First-principles data

According to r²SCAN, NbPdSi [Pnma] (uniaxial strain ∥ [100]: +2%) has an average volume per atom of 15.2 Å^3/atom.
At the MACE-MPA-0 (machine-learned potential) level, Fe$_{6}$PtPd [Fm$\bar{3}$m] (uniaxial strain ∥ [001]: +1.5%) shows an average volume per atom of 13.1 Å^3/atom.
According to r²SCAN, InAlB2N4 [I-42m] has an average volume per atom of 9.0 Å^3/atom.
At the r²SCAN level, ordered Mg$_{0.25}$Hg$_{0.75}$S [R3m] shows an average volume per atom of 25.2 Å^3/atom.
At the r²SCAN level, cubic germanium telluride (P = 2 GPa) shows an average volume per atom of 25.8 Å^3/atom. As measured, GeTe (Fm-3m) at ambient pressure has a volume of 27.16 Å³/atom (diffraction).
At the HSE06 level, CrMoRu6 [P-6m2] (+3% uniaxial strain along [11-20]) shows an average volume per atom of 13.4 Å^3/atom.
At the HSE06 level, Nb$_{4}$ZrFe$_{5}$ [P4/mmm] (P = 6 GPa) (remark: doubtful) shows an average volume per atom of 15.3 Å^3/atom.
At the CHGNet 0.3.0+D3(BJ) (machine-learned potential) level, C$_{5}$H$_{16}$N$_{2}$O$_{10}$P$_{2}$ [P$\bar{1}$] shows an average volume per atom of 8.6 Å^3/atom. Experiment gives it a volume of 8.76 Å³/atom (193 K, diffraction).
According to rev-vdW-DF2, PdCrSe$_{4}$ [P2/m] (opposite spins on successive (010) layers) has an average volume per atom of 20.1 Å^3/atom.
At the r²SCAN level, MoPt3 [Pm-3m] (+0.75% biaxial strain in the (001) plane) shows an average volume per atom of 15.6 Å^3/atom.
At the PBEsol level, cubic perovskite BaMoO3 [Pm-3m] shows an average volume per atom of 12.9 Å^3/atom.
According to PBEsol, TlAg2BiCl6 [R-3] has an average volume per atom of 29.9 Å^3/atom.
According to PBEsol, ordered SrCuSn$_{0.5}$Ge$_{1.5}$ [Amm2] has an average volume per atom of 21.3 Å^3/atom.
At the HSE06 level, TiCoGe [P63/mmc] shows an average volume per atom of 13.0 Å^3/atom.
At the MACE-MPA-0 (machine-learned potential) level, antifluorite lithium selenide [Fm$\bar{3}$m] shows an average volume per atom of 18.5 Å^3/atom. Experiment gives it a volume of 18.05 Å³/atom (diffraction).
According to HSE06, SnSi3Te8 [C2] has an average volume per atom of 36.3 Å^3/atom.
At the optPBE-vdW level, ordered In$_{0.5}$Ga$_{0.5}$P$_{0.25}$Sb$_{0.75}$ [P3m1] (under biaxial strain of -2.4% in the (0001) plane) shows an average volume per atom of 30.1 Å^3/atom.
At the r²SCAN level, Au$_{4}$Cu [I4/mmm] shows an average volume per atom of 16.4 Å^3/atom.
According to r²SCAN, KPrS$_{2}$ [R$\bar{3}$m] has an average volume per atom of 28.0 Å^3/atom. In the lab, it shows a volume of 27.77 Å³/atom (302 K, diffraction).
At the rev-vdW-DF2 level, carbon dioxide (CO$_{2}$) [Pbcn] (P = 1.5 GPa) shows an average volume per atom of 12.9 Å^3/atom. As measured, CO2 (Pa-3) at ambient pressure has a volume of 14.82 Å³/atom (150 K, diffraction).
At the MACE-MPA-0 (machine-learned potential) level, Sr$_{5}$CaO$_{6}$ [C2/m] (under biaxial strain of -3% in the (010) plane) shows an average volume per atom of 16.3 Å^3/atom.
At the HSE06 level, Zr$_{4}$ZnCdC [P$\bar{1}$] shows an average volume per atom of 19.2 Å^3/atom.
At the PBEsol level, SnGe$_{2}$STe$_{2}$ [P$\bar{3}$m1] (P = 1 GPa) shows an average volume per atom of 24.5 Å^3/atom.
According to r²SCAN, orthorhombic-I HfO2 [Pbca] (+1% uniaxial strain along [100]) has an average volume per atom of 11.0 Å^3/atom. As measured, unstrained HfO2 (Pbca) has a volume of 11.04 Å³/atom (diffraction).